Simulation summary

[r²SCANh] Mg3ZnGa8Sn4N16 (I-4m2): volume = 12 Å³/atom
[HSE06] zinc tetraborate (Cmcm): volume = 8 Å³/atom
[r2SCAN] Ac4Ir6O19 (I23): volume = 13 Å³/atom
[r2SCAN] MgCdPo2 (R3m): volume = 38 Å³/atom
[r2SCAN] Mn3Al2B2 (Cmmm), without spin polarization: volume = 10 Å³/atom
[r²SCANh] Au8Sc7AlS16 (R-3m), no spin: volume = 22 Å³/atom
[r2SCAN] SrZrN2 (R-3m): volume = 15 Å³/atom
[r2SCAN] AcZn (Pm-3m): volume = 30 Å³/atom
[r2SCAN] Ca7TiSn4Se16 (C2/m): volume = 28 Å³/atom
[HSE06] LiNbO3-type ZnSnO3 (R3c): volume = 11 Å³/atom
[r²SCAN+rVV10] LiGe3AsTe5 (Cm): volume = 26 Å³/atom
[r2SCAN] BaBe2Si2O7 (Pmn21): volume = 11 Å³/atom; vs measured: volume 11.16 Å³/atom (293 K, diffraction)
[r²SCAN+rVV10] In2Te (P-3m1): volume = 30 Å³/atom
[r2SCAN] ScAl7N8 (Cm): volume = 11 Å³/atom
[r²SCAN+rVV10] Zr8N7 (C2/m): volume = 13 Å³/atom
[PBE0] MgBeTe2 (I-42d): volume = 27 Å³/atom
[r2SCAN] PdAu (Pmma), without spin polarization: volume = 16 Å³/atom
[r2SCAN] Cr47Ge16 (P-4m2), no spin: volume = 12 Å³/atom
[r²SCAN+rVV10] Ag3SeF2 (Immm): volume = 16 Å³/atom
[r2SCAN] YSb3O9 (P21/m): volume = 12 Å³/atom
[r2SCAN] cadmium indium sulfide (Fd-3m): volume = 23 Å³/atom; vs measured: volume 22.48 Å³/atom (diffraction)
[r2SCAN] Ta12Al8C3P (R32), without spin polarization: volume = 15 Å³/atom
[r²SCAN+rVV10] Tl3InS2 (P31m): volume = 28 Å³/atom
[r2SCAN] TiNb3Sn2C2 (P3m1): volume = 16 Å³/atom